## CaAuSb (P6_3mc, hexagonal), +1.6% (10-10) biaxial strain
r2SCAN-L results
V/N: 25.7 Å3/atom
measured: unstrained CaAuSb (P63/mmc): volume = 23.85 Å³/atom (diffraction)